Computed values

## β-germanium(IV) nitride [No. 176], +1% (0001) biaxial strain
GGA-PBE results
remark: doubtful
hole mass (harmonic mean over directions): 4.133 m_e
energy relative to the unstrained cell: 2.689 meV/atom

## HfZrNb2O8 [No. 21]
MACE-MPA-0 (machine-learned potential) results
remark: without LO-TO splitting
highest zone-center phonon frequency: 618 cm-1

## Na2TaNbO6 [No. 83], +2% (001) biaxial strain
PET-OMAD-S (machine-learned potential) results
energy relative to the unstrained cell: 7.776 meV/atom
mean in-plane stress, positive in tension: 5.021 GPa

## rhombohedral potassium iodate, optimized starting from the rhombohedral R3 phase
PBE+D3 results
calculated band gap: 1.84 eV
experimental value: KIO3 (P1): optical gap 4.02 eV (single crystal, 298 K, optical absorption edge)

## MnFe [P4/mmm]
r2SCAN meta-GGA results
remark: doubtful
density of states within about 0.2 eV of the Fermi level: 1.385 states/eV per atom
mean Fermi velocity: 3.325 10⁵ m/s

## NaBr2F [P4/mmm]
DFT-LDA results
volume: 21.8 Å³/atom

## InAl4P2As3 [No. 160], ε_[0001] = -1%, uniaxial
PBE+D3(BJ) results
hole mass (harmonic mean over directions): 0.285 m_e

## Nb6As5P [C2]
PET-OMAD-S (machine-learned potential) results
volume: 16.9 Å³/atom

## MgY2O4 [I4/mmm], at 4 GPa
r2SCAN meta-GGA results
volume: 11.6 Å³/atom

## TaNb3N4 [No. 25], under biaxial strain of -1.5% in the (001) plane, other dimensions fixed
GGA-PBEsol results
mean distance to the nearest neighbour: 2.167 Å
shortest distance from Nb to its first shell of neighbours: 2.165 Å
longest distance from Nb to its first shell of neighbours: 2.183 Å

## Pb2Sn2TeSSe2 [P4/mmm], +1.5% biaxial strain in the (100) plane, other dimensions held
DFT-LDA results
energy relative to the unstrained cell: 4.872 meV/atom
mean in-plane stress, positive in tension: 1.834 GPa

## Ca2CuFe2O5 [Cmmm]
r2SCAN meta-GGA results
largest spin moment on one atom: 3.530 μB

## InGa4AlP6 [No. 156]
PBE0@PBE results
calculated band gap: 2.39 eV

## Sr3NbRu2O9 [No. 65]
MACE-MPA-0 (machine-learned potential) results
volume: 13.0 Å³/atom

## Sn5C2Ge3 [No. 119]
PET-OMAD-S (machine-learned potential) results
formation energy: 0.48 eV/atom

## L12 TaIr3
GGA-PBE results
density: 20.84 g/cm³
mean distance to the nearest neighbour: 2.774 Å
lattice constant a: 3.923 Å
mean distance from the Ta site to its 12 nearest neighbours: 2.774 Å
experimental value: density 20.6 g/cm³ (approximate), a = 3.886 Å (diffraction)

## In2GaAlO6 [No. 8]
HSE06@PBE results
calculated band gap: 3.32 eV

## Sr3O2Se [No. 164]
WC results
calculated band gap: 1.54 eV

## HfZrSi2 [P21/m], +1% biaxial strain in the (001) plane
GGA-PBE results
volume: 17.7 Å³/atom

## Mn3CoNi4 [No. 65]
MACE-MPA-0 (machine-learned potential) results
remark: doubtful: it relaxed to a cell whose proportions differ from the given one's by over 8%; without LO-TO splitting
highest zone-center phonon frequency: 270 cm-1

## WSnS3Te [No. 11]
rVV10 results
volume: 24.3 Å³/atom

## Sn3Si5 [No. 156]
GGA-PBEsol results
density: 4.117 g/cm³
mean distance to the nearest neighbour: 2.449 Å
lattice constant a: 4.119 Å
lattice constant c: 13.63 Å
mean distance from the Sn site to its 4 nearest neighbours: 2.602 Å

## SnGeSi6 [No. 6], uniaxial [010] strain of +1.5%, laterally clamped
GGA-PBEsol results
calculated smallest direct gap: 0.328 eV

## LiFe6Ga4 [No. 166], -3% (0001) biaxial strain
GGA-PBEsol results
volume: 12.1 Å³/atom

## 3C-SiC [F-43m], +1.5% biaxial strain in the (001) plane
revPBE results
lowest optical phonon at the zone centre (negative if imaginary): 746.6 cm⁻¹

## ZnO [F-43m], -0.5% biaxial strain in the (111) plane
GGA-PBE results
volume: 12.2 Å³/atom
experimental value: unstrained ZnO (P63mc): volume 11.90 Å³/atom (293 K, diffraction)

## ThTc2Si2 [No. 139], +1.6% (001) biaxial strain
WC+SOC results
density of states within about 0.2 eV of the Fermi level: 0.763 states/eV per atom

## InAl4GaN6 [No. 156], +3% (10-10) biaxial strain
HSE06@PBE results
calculated band gap: 2.27 eV

## ZnCd3O4 [No. 215], under biaxial strain of +1% in the (111) plane, other dimensions fixed
DFT-LDA results
energy relative to the unstrained cell: 2.562 meV/atom
mean in-plane stress, positive in tension: 2.767 GPa

## In3AlN4 [No. 156]
WC results
remark: doubtful: it includes the strain energy of another functional's geometry
formation energy: -0.42 eV/atom

## HfTaC [P3m1]
SevenNet-l3i5 (machine-learned potential) results
remark: doubtful: the cell is unstable against strain in DFT
bulk modulus: 198 GPa

## GaB3N2P2 [No. 8]
PBE+D3(BJ) results
lattice constant a: 12.03 Å
lattice constant b: 2.887 Å
lattice constant c: 10.12 Å
density: 3.638 g/cm³
mean distance to the nearest neighbour: 1.674 Å
β of the conventional cell: 93.21 °